## AlInAu<sub>2</sub>S<sub>2</sub>Se<sub>2</sub> (space group C2)
HSE results
unit-cell edge length a: 8.190 Å
unit-cell parameter b: 11.56 Å
c-axis length: 5.862 Å
D<sub>calc</sub>: 6.165 g/cm³
nearest-neighbor distance averaged over all atoms: 2.363 Å
interaxial angle β in the conventional cell: 132.6 deg

## Hf<sub>5</sub>BN<sub>4</sub> (space group I4/m), under 1.5 GPa pressure
r²SCAN results
unit-cell edge length a: 7.248 Å
c-axis length: 4.557 Å
D<sub>calc</sub>: 13.31 g/cm³
nearest-neighbor distance averaged over all atoms: 2.264 Å
minimum first-shell distance around N: 2.260 Å
longest N bond length in the first coordination shell: 2.311 Å

## BiGaTe<sub>2</sub> (space group R-3m)
r²SCAN results
unit-cell edge length a: 4.452 Å
c-axis length: 21.70 Å
D<sub>calc</sub>: 7.140 g/cm³
nearest-neighbor distance averaged over all atoms: 3.128 Å

## Ti3Ta3C4Si2 (space group P3m1)
r²SCAN results
unit-cell edge length a: 3.120 Å
c-axis length: 17.71 Å
D<sub>calc</sub>: 8.793 g/cm³
nearest-neighbor distance averaged over all atoms: 2.238 Å

## GaNb (space group Cmcm), -1.5% equibiaxial strain in (010)
r²SCAN results
unit-cell edge length a: 3.489 Å
unit-cell parameter b: 10.04 Å
c-axis length: 3.692 Å
D<sub>calc</sub>: 8.356 g/cm³
nearest-neighbor distance averaged over all atoms: 2.531 Å
minimum first-shell distance around Nb: 2.643 Å

## Pd7Sn (space group Fm-3m)
r²SCAN results
unit-cell edge length a: 7.908 Å
D<sub>calc</sub>: 11.60 g/cm³
nearest-neighbor distance averaged over all atoms: 2.796 Å

## VWB2 (space group Amm2), at 10 GPa
r²SCAN results
unit-cell edge length a: 2.998 Å
unit-cell parameter b: 3.074 Å
c-axis length: 8.148 Å
D<sub>calc</sub>: 11.34 g/cm³
nearest-neighbor distance averaged over all atoms: 2.031 Å
⟨d⟩ from the W site to its 7 NNs: 2.293 Å

## Pd<sub>2</sub>PtZr (space group Cmcm)
GGA-PBEsol results
unit-cell edge length a: 5.604 Å
unit-cell parameter b: 9.756 Å
c-axis length: 4.613 Å
D<sub>calc</sub>: 13.15 g/cm³
nearest-neighbor distance averaged over all atoms: 2.776 Å

## Pd<sub>2</sub>HfMg (space group Fm-3m)
r²SCAN results
unit-cell edge length a: 6.477 Å
D<sub>calc</sub>: 10.16 g/cm³
nearest-neighbor distance averaged over all atoms: 2.804 Å
minimum first-shell distance around Mg: 2.804 Å
longest Mg bond length in the first coordination shell: 2.804 Å

## Pb<sub>2</sub>SeTe (space group P4/nmm)
HSE results
unit-cell edge length a: 4.496 Å
c-axis length: 12.70 Å
D<sub>calc</sub>: 8.037 g/cm³
nearest-neighbor distance averaged over all atoms: 3.097 Å
minimum first-shell distance around Te: 3.181 Å
longest Te bond length in the first coordination shell: 3.307 Å

## WSeTe (space group Cm)
r2SCAN+rVV10 results
unit-cell edge length a: 5.922 Å
unit-cell parameter b: 3.419 Å
c-axis length: 13.89 Å
D<sub>calc</sub>: 9.315 g/cm³
nearest-neighbor distance averaged over all atoms: 2.602 Å
avg. distance from Se to its 3 NNs: 2.548 Å

## MgGeO<sub>3</sub> ilmenite, under uniaxial strain of -1% in the [0001] direction
r²SCAN results
unit-cell edge length a: 4.951 Å
c-axis length: 13.61 Å
D<sub>calc</sub>: 4.998 g/cm³
nearest-neighbor distance averaged over all atoms: 1.892 Å
minimum first-shell distance around O: 1.861 Å
longest O bond length in the first coordination shell: 2.166 Å
measured: unstrained MgGeO3 (ilmenite, R-3): a = 4.932, c = 13.723 Å (40 K, X-ray powder diffraction), density 4.97 g/cm³

## HgCaF<sub>4</sub> (space group P4/mmm)
HSE results
unit-cell edge length a: 3.910 Å
c-axis length: 5.541 Å
D<sub>calc</sub>: 6.208 g/cm³
nearest-neighbor distance averaged over all atoms: 2.384 Å

## Al<sub>4</sub>N<sub>2</sub>PAs (space group R3m)
r²SCAN results
unit-cell edge length a: 3.490 Å
c-axis length: 35.23 Å
D<sub>calc</sub>: 3.243 g/cm³
nearest-neighbor distance averaged over all atoms: 2.038 Å

## ZnMgSSe (space group Pmm2), -1% equibiaxial strain in (001)
r²SCAN results
unit-cell edge length a: 3.942 Å
unit-cell parameter b: 3.976 Å
c-axis length: 5.747 Å
D<sub>calc</sub>: 3.700 g/cm³
nearest-neighbor distance averaged over all atoms: 2.405 Å
minimum first-shell distance around Zn: 2.367 Å

## Bi<sub>2</sub>Ag<sub>2</sub>RbCs<sub>3</sub> (space group Pm)
HSE results
unit-cell edge length a: 7.122 Å
unit-cell parameter b: 6.945 Å
c-axis length: 7.460 Å
D<sub>calc</sub>: 5.257 g/cm³
nearest-neighbor distance averaged over all atoms: 3.364 Å
interaxial angle β in the conventional cell: 106.9 deg